First-principles data

DFT (PBE) predicts that a sheet of WReS4 has a cell length a of 3.162 Å, a lattice parameter b of 5.551 Å, a mean nearest-neighbour distance of 2.401 Å and a z_max − z_min of the atomic positions of 3.263 Å.

DFT (PBE) predicts that a 2D form of SnSSe (uniaxial strain ε_yy = +1.5%, y in-plane and ⊥ shortest lattice vector) has a cell length a of 3.775 Å, a lattice parameter b of 13.28 Å, a mean nearest-neighbour distance of 2.652 Å, a z_max − z_min of the atomic positions of 3.279 Å, a shortest S nearest-neighbour distance of 2.604 Å and a maximum first-shell S–neighbour separation r_max of 2.639 Å.

DFT (PBEsol) predicts that monoclinic ordered In0.8Al0.2P (Cm) has a cell length a of 13.58 Å, a lattice parameter b of 4.098 Å, a unit cell dimension c of 10.03 Å, a D_calc of 4.383 g/cm3, a mean nearest-neighbour distance of 2.472 Å and a conventional-cell β of 119.5 degrees.

DFT (PBE) predicts that tetragonal Co2Fe2N (P4/mmm) (biaxially strained by -3.6% in the (001) plane) has a cell length a of 3.648 Å, a unit cell dimension c of 3.774 Å, a D_calc of 8.054 g/cm3, a mean nearest-neighbour distance of 1.988 Å, a shortest Co nearest-neighbour distance of 1.887 Å and a maximum first-shell Co–neighbour separation r_max of 2.624 Å.

DFT (PBE) predicts that orthorhombic TaZrSi2 (Pmmm) (external pressure of 8 GPa) has a cell length a of 3.696 Å, a lattice parameter b of 3.767 Å, a unit cell dimension c of 4.624 Å, a D_calc of 8.469 g/cm3, a mean nearest-neighbour distance of 2.639 Å and a shortest Ta nearest-neighbour distance of 2.639 Å.

DFT (PBEsol) gives rhombohedral B7N4P3 (R3m) (biaxially strained by -0.75% in the (0001) plane) a cell length a of 2.820 Å, a unit cell dimension c of 49.51 Å, a D_calc of 3.282 g/cm3, a mean nearest-neighbour distance of 1.651 Å, a shortest P nearest-neighbour distance of 1.812 Å and a maximum first-shell P–neighbour separation r_max of 1.974 Å.

DFT (PBEsol) predicts that orthorhombic Si2CN4 (Aea2) (biaxially strained by +1.2% in the (001) plane) has a cell length a of 5.569 Å, a lattice parameter b of 14.15 Å, a unit cell dimension c of 4.834 Å, a D_calc of 2.166 g/cm3, a mean nearest-neighbour distance of 1.504 Å and a shortest Si nearest-neighbour distance of 1.708 Å. In experiments on Si2CN4 (Aea2), a = 5.44, b = 13.58, c = 4.81 Å (powder, diffraction, on the paper's own axes).

DFT (PBE) gives a 2D form of SbP (antimony phosphide) a cell length a of 3.710 Å, a lattice parameter b of 5.292 Å, a mean nearest-neighbour distance of 2.469 Å, a z_max − z_min of the atomic positions of 2.438 Å, a shortest Sb nearest-neighbour distance of 2.586 Å and a maximum first-shell Sb–neighbour separation r_max of 2.817 Å.

DFT (PBEsol) predicts that trigonal NbHfSi2C4 (P3m1) (uniaxially strained by -1.5% along [0001]) has a cell length a of 3.282 Å, a unit cell dimension c of 21.45 Å, a D_calc of 6.234 g/cm3, a mean nearest-neighbour distance of 1.946 Å, a shortest Hf nearest-neighbour distance of 2.064 Å and a maximum first-shell Hf–neighbour separation r_max of 2.258 Å.

rVV10 gives trigonal ordered MoSe0.5Te1.5 (P3m1) (uniaxially strained by -2% along [0001]) a cell length a of 3.544 Å, a unit cell dimension c of 13.67 Å, a D_calc of 7.300 g/cm3, a mean nearest-neighbour distance of 2.703 Å, a shortest Se nearest-neighbour distance of 2.601 Å and a maximum first-shell Se–neighbour separation r_max of 2.601 Å.

r2SCAN meta-GGA gives monoclinic ordered Mg0.2Cd0.6Zn0.2Te (Cm) (biaxially strained by +1% in the (001) plane) a cell length a of 15.26 Å, a lattice parameter b of 4.599 Å, a unit cell dimension c of 11.15 Å, a D_calc of 5.232 g/cm3, a mean nearest-neighbour distance of 2.758 Å and a shortest Mg nearest-neighbour distance of 2.791 Å.

DFT-LDA predicts that TlSe-type TlInTe2 (I4/mcm) (+2% biaxial strain in the (110) plane) has a cell length a of 8.301 Å, a unit cell dimension c of 7.178 Å, a D_calc of 7.718 g/cm3, a mean nearest-neighbour distance of 2.982 Å, a shortest Te nearest-neighbour distance of 2.809 Å and a maximum first-shell Te–neighbour separation r_max of 2.818 Å. In the lab, unstrained TlInTe2 (I4/mcm) shows a = 8.494, c = 7.181 Å (diffraction).

r2SCAN meta-GGA gives orthorhombic W3GeSi5 (Fmm2) (external pressure of 16 GPa) a cell length a of 4.472 Å, a lattice parameter b of 13.41 Å, a unit cell dimension c of 7.726 Å, a D_calc of 10.96 g/cm3, a mean nearest-neighbour distance of 2.551 Å and a shortest Si nearest-neighbour distance of 2.535 Å.

DFT-LDA gives tetragonal PrOCl (praseodymium oxychloride) (P4/nmm) (biaxially strained by +3% in the (001) plane) a cell length a of 4.034 Å, a unit cell dimension c of 6.470 Å, a D_calc of 6.067 g/cm3, a mean nearest-neighbour distance of 2.525 Å, a shortest O nearest-neighbour distance of 2.311 Å and a maximum first-shell O–neighbour separation r_max of 2.311 Å. In experiments on unstrained PrOCl (PbFCl type, P4/nmm), a = 4.051, c = 6.802 Å (298 K).

DFT (PBEsol) gives CoCuGeSi (Pm) (-1.6% uniaxial strain along [010]) a cell length a of 5.305 Å, a lattice parameter b of 3.332 Å, a unit cell dimension c of 5.833 Å, a D_calc of 7.189 g/cm3, a mean nearest-neighbour distance of 2.310 Å and a shortest Ge nearest-neighbour distance of 2.309 Å.

DFT (PBEsol) gives orthorhombic Ti2SO (Imm2) (uniaxially strained by -1% along [100]) a cell length a of 2.956 Å, a lattice parameter b of 6.119 Å, a unit cell dimension c of 5.343 Å, a D_calc of 4.941 g/cm3, a mean nearest-neighbour distance of 2.225 Å and a shortest O nearest-neighbour distance of 2.183 Å.